Computed values

We ran r2SCAN + spin-orbit coupling on CB electrons in SnCdAsP (Cc) (remark: The undoped crystal's own electrons and holes change the coefficient by 10 μV/K or more up to 10¹⁸ per cm³ at 900 K, and the second set's often at heavier doping and lower temperature too. Those values hang on the gap, and on giving electrons and holes the same relaxation time. r2SCAN usually makes a gap too narrow. HSE06 gives these bands a gap of 0.74 eV) and found that its highest power factor over relaxation time (300 K) is 0.75 ×10¹⁰ W/(m K² s), its highest power factor over relaxation time (600 K) is 2.1 ×10¹⁰ W/(m K² s) and its highest power factor over relaxation time (900 K) is 5.4 ×10¹⁰ W/(m K² s).
When LaInO3 (P21/m) (at 300 K) is calculated with r²SCAN, the lattice thermal conductivity is 6.3 W/(m K), the isotopically pure lattice thermal conductivity is 6.3 W/(m K), the lattice thermal conductivity in 100 nm grains is 3.9 W/(m K), the lattice thermal diffusivity is 3.0 mm²/s, the isochoric heat capacity is 2.11 MJ/(m³ K) and the heat capacity weighted anharmonic linewidth percent of frequency is 2.7.
We ran r2SCAN+U on NiAsO₄ (I4₁md) and found that its mean on site force constant (Ni) is 404 N/m, its mean on site force constant (As) is 443 N/m and its mean on site force constant (O) is 261 N/m.
We ran r2SCAN+rVV10 on Ag₃Rb₃P₂ (R3̄m) (temp. 300 K) and found that its cubic forces at classical thermal displacements percent of harmonic is 25, its four phonon percent of heat carrying phonons scattering is 20 and its tunnelling percent of conductivity is 11.
When CeRb₂O₃ (C2/m) is calculated with r²SCAN, the rms displacement at 298 K (Rb, a) is 0.154 Å, the rms displacement at 298 K (Rb, b) is 0.128 Å, the rms displacement at 298 K (Rb, c) is 0.146 Å, the rms displacement at 298 K (Ce, a) is 0.075 Å, the rms displacement at 298 K (Ce, b) is 0.075 Å and the rms displacement at 298 K (Ce, c) is 0.090 Å.
When 1T-platinum ditelluride is calculated with PBEsol + spin-orbit coupling, the plasma energy (a) is 4.7 eV and the plasma energy (c) is 4.2 eV. In experiments on PtTe2 (P-3m1), the plasma energy is 3.43 eV (in the basal plane, 10 K, Drude-Lorentz fit to infrared conductivity) and the plasma energy is 3.43 eV (in the basal plane, at 10 K, from infrared reflectivity, on a single crystal).
When TiMnO₄ (P2₁/c) is calculated with r2SCAN+U (remark: without LO-TO splitting), the highest zone-center phonon is 797 cm⁻¹.
We ran r²SCAN on Ga₂Sr₃N₄ (Pnna) and found that its strongest infrared line is 398 cm-1, its strongest infrared line's intensity is 1673 km/mol, its total infrared intensity is 8262 km/mol and its highest polar longitudinal frequency is 647 cm-1.
When MnGaF₅·2H₂O (Imma) is calculated with r2SCAN+U, the mean on site force constant (Mn) is 160 N/m, the mean on site force constant (Ga) is 368 N/m, the mean on site force constant (O) is 591 N/m, the mean on site force constant (H) is 279 N/m and the mean on site force constant (F) is 125 N/m.
When electrons in Rb2LiAsO4 (Cmc21) is calculated with r2SCAN + spin-orbit coupling, the Seebeck coefficient at 900 K (doping 1e+18 per cm³) is -539 μV/K, the Seebeck coefficient at 900 K (doping 1e+19 per cm³) is -342 μV/K and the Seebeck coefficient at 900 K (doping 1e+20 per cm³) is -160 μV/K.
We ran r²SCAN on SnMgTeO₆ (P321) and found that its mean on site force constant (Mg) is 126 N/m, its mean on site force constant (Sn) is 426 N/m, its mean on site force constant (Te) is 781 N/m and its mean on site force constant (O) is 253 N/m.
We ran r²SCAN on ω-Zr (P6/mmm) (at 300 K) and found that its median speed (heat carriers along the worst direction) is 1.8 km/s and its median lifetime (heat carriers along the worst direction) is 9.4 ps.